| Crystal | Symmetry | Case | Theory | Remark | Result | observed |
|---|---|---|---|---|---|---|
| Ag3CuCl4 | I-42m | +2.4% biaxial strain in the (100) plane | MACE-MPA-0 (machine-learned potential) | - | energy relative to the unstrained structure 1.316 meV per atom; avg. in-plane stress (+ = tension) 0.359 GPa | - |
| Cs₂AgRhCl₆ | P3̄m1, no. 164 | +2% biaxial strain in the (10-10) plane, other dimensions held | r2SCAN | - | mean nearest-neighbour (NN) spacing 2.659 Å; shortest bond length from Cs to its first coordination sphere 3.614 Å; maximum first-shell bond length around cesium 3.683 Å | - |
| CaAl2SeTe3 | P1 | - | r2SCAN | doubtful: the cells may differ in a second way, such as a distortion that only some of them made, so their differences needn't come from the stated change | lowest optical-branch frequency at the BZ center (negative for an imaginary mode) 51.24 cm⁻¹ | - |
| Sc₃ZnAl₃Si₂ | P6̄2m, no. 189 | - | r2SCAN | - | ΔE_f -0.61 eV/atom | - |
| WFe4 | I4/mmm | - | PET-OMat-S (machine-learned potential) | - | lowest optical-branch frequency at the BZ center (negative for an imaginary mode) 127.7 cm⁻¹ | - |
| LaNi₂Al₃ | P6/mmm, no. 191 | - | LDA | - | ΔE_f -0.59 eV/atom | - |
| Sc₆RhP₂ | P6̄2m, no. 189 | - | PBEsol+SOC | - | calculated bandgap energy 0.00 eV | - |
| Mg₂Hg₂Se₃S | Pm, no. 6 | - | r2SCAN | - | highest zone-center phonon frequency of the computed cell 334.0 cm⁻¹; E_mix (ref. MgHgSe₂ and MgHgS₂, both Pmn21) 14.43 meV per atom | - |
| CdSiN₂ | I4̄2d, no. 122 | +1.2% biaxial strain in the (001) plane | PBEsol | - | static ε_r 11.6 | - |
| BN | P6̄m2, no. 187 | +0.5% uniaxial strain along [0001] | HSE06 | - | calculated direct band gap 5.839 eV | BN (hexagonal (layered), P63/mmc): smallest direct gap = 6.42 eV (film, 300 K, photocurrent excitation spectroscopy) |
| PbSiGe₂ | C2/m, no. 12 | +3% uniaxial strain along [010] | PBEsol | - | density of states within about 0.2 eV of the Fermi energy 0.080 states/eV per atom; energy relative to the unstrained structure 5.458 meV per atom; uniaxial stress (tension positive) 2.195 GPa | - |
| HCl | P63mc | - | PBEsol | - | calculated bandgap energy 5.33 eV | - |